Simulation summary

| Compound | Space group | System | Method | Remark | Result | experiment |
|---|---|---|---|---|---|---|
| antifluorite K2Se | No. 225 | +3% isotropic strain within the (001) plane | r²SCAN | - | m_e* 0.34 m_0 | - |
| GeNa6Se | No. 187 | - | MACE-MPA-0 (machine-learned potential) | - | G_H 6.50 GPa; isotropic Young's modulus in the Voigt–Reuss–Hill (VRH) scheme 16.99 GPa; elastic stiffness c11 25.82 GPa; elastic stiffness c12 17.51 GPa; elastic stiffness c13 4.38 GPa; elastic stiffness c33 29.35 GPa | - |
| AgCu5Sn2 | No. 6 | - | r2SCAN+rVV10 | - | DOS within ~0.4 eV of E_F 0.245 states/eV per atom | - |
| CrGe2Lu | No. 63 | - | GGA-PBE | - | DOS within ~0.2 eV of E_F 0.736 states/eV per atom; spin polarization around the Fermi energy 11.05 %; highest spin moment of any atom 1.894 μB | - |
| SbScSeTe2 | - | ultrathin sheet | HSE06 | doubtful | E_vac − E_VBM 6.05 eV | - |
| Cr2MoSi6 | No. 21 | -0.5% isotropic strain within the (001) plane | PET-OMat-S (machine-learned potential) | - | elastic strain energy 0.742 meV atom⁻¹; mean biaxial stress (tension positive) -1.930 GPa | - |
| C2N5Ti5V2 | No. 160 | - | GGA-PBE | - | ΔH_f -1.33 eV atom⁻¹ | - |
| Al3Ni5Zn2 | No. 123 | -1% isotropic strain within the (100) plane | LDA | - | DOS within ~0.2 eV of E_F 0.483 states/eV per atom | - |
| α-NaS | No. 189 | +0.8% isotropic strain within the (0001) plane | PBE+D3(BJ) | - | calculated bandgap 0.87 eV | - |
| C2Si | No. 156 | - | r²SCAN | - | atomic volume 8.9 A^3/atom | - |
| CoMnRh6 | No. 187 | -2.4% uniaxial deformation along [1-100] | GGA-PBE | - | a-axis lattice constant 5.316 angstrom; unit cell dimension c 4.329 angstrom; crystal density 11.28 g/cm3; mean NN distance 2.638 angstrom; minimum distance from Mn to its nearest neighbors 2.651 angstrom; first-shell Mn bond distance (max.) 2.723 angstrom | - |
| ScAgO2 | P63/mmc | - | GGA-PBE | - | ε_s 13.8 | - |
| N3NbTiW | No. 156 | - | GGA-PBEsol | - | ΔH_f -1.08 eV atom⁻¹ | - |
| Mg2LaTe3F | P-6m2 | +0.8% biaxial strain in the (0001) plane | PET-MAD-S 1.6 (machine-learned potential) | - | atomic volume 25.8 A^3/atom | - |
| NiAs-type CrTe | P63/mmc | +2% uniaxial strain along [11-20] | GGA-PBEsol | - | atomic volume 21.1 A^3/atom | unstrained CrTe (P63/mmc): volume = 21.31 Å³/atom (diffraction) |
| Al2InN4Y | No. 119 | - | GGA-PBEsol | - | ΔH_f -0.88 eV atom⁻¹ | - |
| S4SiSn2 | No. 14 | - | rev-vdW-DF2 | doubtful | m_e* 0.82 m_0 | - |
| Sc2CoNbO6 | C2/m | - | SevenNet-l3i5 (machine-learned potential) | - | atomic volume 12.5 A^3/atom | - |
| Al5P4Sb | I-4 | - | GGA-PBEsol | - | ΔH_f -0.46 eV atom⁻¹ | - |
| CdI6Pb2 | No. 156 | - | rev-vdW-DF2 | - | G_H 6.93 GPa; isotropic Young's modulus in the Voigt–Reuss–Hill (VRH) scheme 18.01 GPa; elastic stiffness c11 28.03 GPa; elastic stiffness c12 12.75 GPa; elastic stiffness c13 8.93 GPa | - |
| As6Dy3Fe20 | No. 225 | - | GGA-PBE | - | a-axis lattice constant 11.78 angstrom | - |
| Fe2GaP | P21 | - | GGA-PBEsol | - | ΔH_f -0.37 eV atom⁻¹ | - |
| monoclinic AgS2Sb | No. 15 | -1.5% uniaxial deformation along [001] | r²SCAN | - | first-shell Ag bond distance (max.) 2.626 angstrom; average lateral strain 0.593 % | - |
| MgAs2O6 | P-421m | - | r²SCAN | doubtful: it includes the strain energy of another functional's geometry | total-energy difference E − E(ordered P42/mnm) 82.25 meV atom⁻¹ | - |